First-principles data

| Crystal | Space group | System | Functional | Remark | V/N [Å^3/atom] | observed |
|---|---|---|---|---|---|---|
| trigonal SnTiS2Se2 | P3m1 | 2 GPa | r2SCAN+rVV10 | - | 22 | - |
| rhombohedral LaAuS2 | R-3m | - | GGA-PBEsol | - | 30 | - |
| tetragonal Pb2CGe | P-4m2 | - | SG4 | - | 24 | - |
| triclinic Mg2ZnIn2Se6 | P1 | - | r²SCAN | - | 27 | - |
| orthorhombic V2MoO8 | Cmm2 | - | CHGNet 0.3.0 (machine-learned potential) | - | 14 | volume 13.18 Å³/atom (diffraction) |
| GaBP2 | P3m1 | - | optB88-vdW | - | 16 | - |
| monoclinic Ga2Al3P5 | C2 | - | r²SCAN | - | 20 | - |
| hexagonal HgInSe | P-6m2 | - | MACE-MPA-0 (machine-learned potential) | - | 36 | - |
| In2Al2PAs3 | P3m1 | - | r²SCAN | - | 25 | - |
| orthorhombic InGa3N4 | Amm2 | biaxially strained by -1% in the (001) plane | GFN1-xTB (tight binding) | - | 14 | - |
| tetragonal Cu2GaBSe4 | I-4 | - | GGA-PBEsol | - | 19 | - |
| monoclinic Mg3PI3 | Pm | - | GGA-PBEsol | - | 34 | - |
| rhombohedral BaAuNiGa | R3m | - | MACE-MPA-0 (machine-learned potential) | - | 25 | - |
| orthorhombic SrMgCdSn2 | F222 | - | GGA-PBEsol | - | 27 | - |
| orthorhombic PtCo2NiGe2 | Pmm2 | - | r²SCAN | doubtful | 13 | - |
| trigonal GeSi10C | P3m1 | biaxially strained by -1% in the (0001) plane | LAK | - | 19 | - |